* orthorhombic CaZn$_2$Cu$_3$ [No. 65], +3% uniaxial strain along [100]: DFT (PBE) (remark: doubtful: the k-mesh, or the interpolation on it, may be too coarse) electronic DOS in a window of about ±0.2 eV centered on the Fermi energy 0.440 states/eV per atom
* orthorhombic SrCaCo$_2$O$_5$ [No. 47], -1.6% biaxial strain in the (001) plane: DFT (PBEsol) electronic DOS in a window of about ±0.2 eV centered on the Fermi energy 0.634 states/eV per atom, spin polarisation of the electronic states near the Fermi level -86.90 %, maximum local spin moment 1.986 μ_B, strain energy per atom 5.679 meV/atom, average in-plane stress (tensile positive) -5.010 GPa
* cubic Nb [No. 225]: DFT (r2SCAN) electronic DOS in a window of about ±0.2 eV centered on the Fermi energy 1.352 states/eV per atom, avg. Fermi velocity v$_F$ 5.359 10⁵ m/s
* monoclinic W$_2$GeSi$_3$ [No. 8]: TPSS electronic DOS in a window of about ±0.2 eV centered on the Fermi energy 0.102 states/eV per atom
* ScFeGe [P-62m]: DFT (PBE) electronic DOS in a window of about ±0.2 eV centered on the Fermi energy 0.979 states/eV per atom, spin polarisation of the electronic states near the Fermi level -48.28 %, maximum local spin moment 1.982 μ_B [experiment: ordered moment = 0.53 μB (for Fe, at 4 K, by neutron diffraction, on a single crystal)]
* orthorhombic Ba$_2$TiRuO$_6$ [No. 25]: DFT (LDA) electronic DOS in a window of about ±0.2 eV centered on the Fermi energy 0.384 states/eV per atom, maximum local spin moment 0.003 μ_B
* orthorhombic FeCoPdCu [No. 47]: DFT (PBEsol) electronic DOS in a window of about ±0.2 eV centered on the Fermi energy 0.830 states/eV per atom, avg. Fermi velocity v$_F$ 2.776 10⁵ m/s, spin polarisation of the electronic states near the Fermi level -61.96 %, maximum local spin moment 2.913 μ_B
* orthorhombic AuCu$_2$Sn [No. 59], +3.38% shear strain between [001] and [010]: DFT (LDA) electronic DOS in a window of about ±0.2 eV centered on the Fermi energy 0.263 states/eV per atom
* tetragonal RuCoAl$_2$ [No. 139], +1% uniaxial strain along [100]: DFT (PBEsol) (remark: doubtful) electronic DOS in a window of about ±0.2 eV centered on the Fermi energy 0.515 states/eV per atom
* trigonal TaNbCN [No. 156], +2.4% uniaxial strain along [0001], other dimensions held: RPBE electronic DOS in a window of about ±0.2 eV centered on the Fermi energy 0.546 states/eV per atom, avg. Fermi velocity v$_F$ 3.608 10⁵ m/s
* tetragonal Ni$_3$Cu [No. 139]: DFT (PBEsol) electronic DOS in a window of about ±0.2 eV centered on the Fermi energy 1.268 states/eV per atom, avg. Fermi velocity v$_F$ 2.143 10⁵ m/s, spin polarisation of the electronic states near the Fermi level -70.86 %, maximum local spin moment 0.596 μ_B
* Zr2Ti3N5 [R-3m], +1% biaxial strain in the (0001) plane: AM05 electronic DOS in a window of about ±0.2 eV centered on the Fermi energy 0.387 states/eV per atom, strain energy per atom 3.094 meV/atom, average in-plane stress (tensile positive) 4.672 GPa
* cubic AgCu$_2$Ge [No. 216], at 6 GPa: rSCAN electronic DOS in a window of about ±0.2 eV centered on the Fermi energy 0.214 states/eV per atom, avg. Fermi velocity v$_F$ 10.92 10⁵ m/s
* tetragonal ScCoO$_3$ [No. 99], at 3 GPa: TPSS electronic DOS in a window of about ±0.2 eV centered on the Fermi energy 0.336 states/eV per atom, maximum local spin moment 1.493 μ_B
* rock-salt ZrAs: DFT (LDA) electronic DOS in a window of about ±0.2 eV centered on the Fermi energy 0.481 states/eV per atom, avg. Fermi velocity v$_F$ 7.495 10⁵ m/s, polycrystalline shear modulus in the Voigt-Reuss-Hill approximation 71.51 GPa, VRH Young's modulus 182.6 GPa, elastic stiffness c11 347.0 GPa, elastic stiffness c12 30.91 GPa
* hexagonal AgRu [No. 187]: AM05 electronic DOS in a window of about ±0.2 eV centered on the Fermi energy 1.412 states/eV per atom, avg. Fermi velocity v$_F$ 3.439 10⁵ m/s, maximum local spin moment 0.000 μ_B